C40 TaSi2 (P6422), (0001) surface, 10.9 Å film by DFT (PBEsol) → N(E) within ~0.2 eV of EF 0.708 states/eV per atom
rock-salt aluminum nitride (110), 10.0 Å film by MEAM (force field) → specific surface energy 2.70 J/m^2
Si5C (Imm2), (100) surface, 5.3 Å film by DFT (PBEsol) → N(E) within ~0.2 eV of EF 0.548 states/eV per atom
kesterite Cu2GeTe4Zn, neutral Ge on the Zn site (Ge_Zn), under +0.8% of biaxial strain in the (001) plane, 40-atom cell by DFT-LDA (remark: doubtful: the moment doesn't fit the electron count, so bands are partly filled on this k-mesh) → calculated HOMO-LUMO energy gap ΔEHL 0.000 eV
InBi (P4/nmm) by DFT (PBE) → volume per atom 31.9 Å³/atom; vs lab value: volume 29.88 Å³/atom (diffraction)
CGe3 (11-20) (P3m1), 3.6 Å film by optB88-vdW → vacuum work function 4.53 eV
orthorhombic dicalcium stannide (001), 4.8 Å film by DFT (PBE) → vacuum work function 2.43 eV
monoclinic ZrO2 (P21/c) by r2SCAN meta-GGA → calculated widest band gap in the vicinity of the Fermi level 4.143 eV, calculated HOMO-LUMO energy gap ΔEHL 4.143 eV; vs lab value: band gap 5.5 eV
AlInN4Y2 (11-20) (P3m1), 5.4 Å film by HSE06@PBE → calculated minimum direct band gap 1.969 eV
hafnium oxide (P42/nmc) by DFT (PBEsol) → volume per atom 10.9 Å³/atom; vs lab value: HfO2 (P21/c): volume 11.53 Å³/atom (diffraction)
orthorhombic palladium monogermanide by DFT (PBE) → volume per atom 16.5 Å³/atom; vs lab value: volume 15.75 Å³/atom (diffraction)
ordered K0.25Na0.75H (Pm-3m) by PET-OMAD-S (machine-learned potential) → Debye temperature from elastic constants 421.4 K
Cu3Sn (0001) (P63/mmc), 4.2 Å film by r2SCAN+SOC → N(E) within ~0.2 eV of EF 0.479 states/eV per atom
Al2As2B3P3 (Cm) by revPBE+D3(BJ) (remark: doubtful: it includes the strain energy of another functional's geometry) → mixing enthalpy with respect to Cm Al2B3P5 and Cm Al2B3As5 16.13 meV per atom
tetragonal WSi2 (I4/mmm), (110) surface, 11.3 Å film by DFT (PBE) (remark: doubtful: it includes the strain energy of another functional's geometry) → specific surface energy 2.27 J/m^2
Ge4Si3 (R3m), neutral missing Si atom (v_Si) (site 2 of 6), 42-atom cell, Ge-rich by rev-vdW-DF2 (remark: doubtful: it includes the strain energy of another functional's geometry) → formation energy 2.02 eV
HfTiN (Pmn21) by BLYP (remark: doubtful: it includes the strain energy of another functional's geometry) → formation energy from the elements -1.32 eV per atom
AlAs2B, (11-20)-oriented film, about 9 Å thick ({110} on the underlying cubic axes) by LAK → VBM depth below vacuum 5.20 eV
rock-salt lead selenide (110), 8.8 Å film by HSE06 hybrid DFT → VBM depth below vacuum 5.15 eV
Cd2ZnTe3 (Imm2), (010) surface, 13.5 Å film by DFT (PBEsol) → avg. NN distance rNN 2.683 angstrom, slab thickness between the outermost nuclei 11.50 angstrom, minimum distance between any two atoms 2.605 angstrom
CaGaPt (010) (Pnma), 8.8 Å film by r2SCAN meta-GGA → avg. NN distance rNN 2.657 angstrom, slab thickness between the outermost nuclei 6.642 angstrom, minimum distance between any two atoms 2.499 angstrom
rock-salt InN (Fm-3m), (001) surface, 18.6 Å film by DFT (PBE) (remark: doubtful: it includes the strain energy of another functional's geometry) → specific surface energy 0.67 J/m^2
S5TeW3, two-dimensional structure by PET-OMat-S (machine-learned potential) → formation energy from the elements -0.70 eV per atom
B2CFeLuNi (I-4m2) by DFT (PBE) (remark: doubtful) → N(E) within ~0.4 eV of EF 0.585 states/eV per atom, spin polarization near the Fermi level -50.34 %